CdZn2O3 (space group P3m1), In on the Zn site (site 1 of 2), substitution level 1/8; DFT-PBE; lattice constant a: 3.397 Å; lattice constant c: 8.525 Å; mean distance from the doped site to its 4 nearest neighbours: 2.116 Å; change in volume per atom: 2.698 %
ordered ZnS0.5Te0.5 (space group R3m), Ga on the Zn site (next to 3 S and 1 Te), with 7.14% gallium; DFT-PBEsol; lattice constant a: 4.079 Å; lattice constant c: 19.78 Å; mean distance from the doped site to its 4 nearest neighbours: 2.613 Å; change in volume per atom: 1.368 %
RuAl2B6 (space group R-3m); DFT-PBE; lattice constant a: 5.211 Å; lattice constant c: 9.882 Å
pyrite-type magnesium ditelluride (space group Pa-3); DFT-PBE; lattice constant a: 7.105 Å; density: 5.175 g/cm³; mean distance to the nearest neighbour: 2.852 Å; shortest distance between two atoms: 2.790 Å [lab value: a = 7.025 Å (diffraction)]
FeB-type manganese monoboride; DFT-PBEsol; lattice constant a: 5.376 Å; lattice constant b: 2.969 Å; lattice constant c: 4.074 Å; density: 6.715 g/cm³; mean distance to the nearest neighbour: 1.973 Å; shortest distance between two atoms: 1.801 Å [lab value: a = 5.58, b = 2.98, c = 4.15 Å (room-temperature XRD, on the paper's own axes), density = 6.2 g/cm³ (288 K)]
Sb2STe2 (space group R3m), Br on the S site, substitution level 1/7; PBE+D3(BJ); lattice constant a: 4.201 Å; lattice constant c: 28.48 Å; mean distance from the doped site to its 3 nearest neighbours: 3.071 Å; change in volume per atom: 2.034 %
Al6N5P (space group Cm); DFT (r2SCAN); lattice constant a: 11.90 Å; lattice constant b: 3.217 Å; lattice constant c: 7.632 Å
Hf2SnSiO8 (space group I-4m2); DFT-PBE; lattice constant a: 6.769 Å; lattice constant c: 6.423 Å
cadmium thioaluminate (space group C2); DFT (r2SCAN); lattice constant a: 7.912 Å; lattice constant b: 10.15 Å; lattice constant c: 5.594 Å; density: 3.080 g/cm³; mean distance to the nearest neighbour: 2.297 Å; mean distance from Al to its 4 nearest neighbours: 2.257 Å [lab value: CdAl2S4 (I-4): density = 3.04 g/cm³ (direct experimental density, not x-ray)]
cubic BaF2 (space group Fm-3m), Pb substituting for Ba, 1 in 8; DFT (r2SCAN); lattice constant a: 6.153 Å; mean distance from the doped site to its 8 nearest neighbours: 2.606 Å; change in volume per atom: -1.638 %
ordered InAs0.5P0.5 (space group P-4m2), Se on the P site (site 1 of 2), substitution level 1/6; DFT-PBEsol; lattice constant a: 4.267 Å; lattice constant c: 18.05 Å; mean distance from the doped site to its 4 nearest neighbours: 2.729 Å; change in volume per atom: 2.272 %
YMn2O4 (space group C2/c), Fe on the Mn site (site 1 of 2), with 12.5% iron; DFT-PBE (remark: not the ground state); lattice constant a: 8.914 Å; lattice constant b: 8.673 Å; lattice constant c: 6.356 Å; mean distance from the doped site to its 4 nearest neighbours: 2.022 Å; change in volume per atom: -0.574 %